Calculated properties

Task: estimate the r2SCAN result for Tl3AsO4 in P63.
Answer: gap slope with pressure -137 meV/GPa, calculated gap slope with log volume 1.32 eV, calculated least direct gap slope with log volume 0.98 eV and hydrostatic bulk modulus 9.6 GPa

Q: What does r²SCAN+rVV10 give for triclinic C₆H₁₄Cl₃N₂NaO₈ in P1̄?
A: The gap slope with pressure is 29.7 meV/GPa, the calculated gap slope with log volume is -0.58 eV, the calculated least direct gap slope with log volume is -0.08 eV and the hydrostatic bulk modulus is 19.6 GPa.

Q: What does r2SCAN give for antiperovskite PbCa₃O?
A: The gap slope with pressure is -22.4 meV/GPa, the calculated gap slope with log volume is 1.30 eV, the calculated least direct gap slope with log volume is 1.30 eV and the hydrostatic bulk modulus is 58.0 GPa.

Task: estimate the r2SCAN result for tetragonal Sn₃Sr₄O₁₀ in I4/mmm.
Answer: gap slope with pressure 79.7 meV/GPa, calculated gap slope with log volume -11.7 eV, calculated least direct gap slope with log volume -12.2 eV and hydrostatic bulk modulus 147 GPa

Q: What does r2SCAN give for KBe2(BO3)F2 in R32?
A: The gap slope with pressure is 221 meV/GPa, the calculated gap slope with log volume is -6.14 eV, the calculated least direct gap slope with log volume is -6.20 eV and the hydrostatic bulk modulus is 27.7 GPa.
Experiment gives KBe2(BO3)F2 (R32) a bulk modulus of 32 GPa (synchrotron powder XRD to 9.7 GPa).

Task: estimate the r²SCAN+rVV10 result for orthorhombic SnHgAg₂S₄ in Pmn2₁.
Answer: gap slope with pressure 19.9 meV/GPa, calculated gap slope with log volume -1.16 eV, calculated least direct gap slope with log volume -1.16 eV and hydrostatic bulk modulus 58.4 GPa

Q: What does r²SCAN+rVV10 give for SrThBr6 in Pmma?
A: The gap slope with pressure is 38.7 meV/GPa, the calculated gap slope with log volume is -1.02 eV, the calculated least direct gap slope with log volume is -0.70 eV and the hydrostatic bulk modulus is 26.2 GPa.

Task: estimate the r²SCAN+U result for monoclinic Cu₃Fe₂Se₆O₁₈ in P2₁/c.
Answer: gap slope with pressure 11.4 meV/GPa, calculated gap slope with log volume -0.61 eV, calculated least direct gap slope with log volume -0.64 eV, log moment slope with log volume 0.04 and hydrostatic bulk modulus 53.0 GPa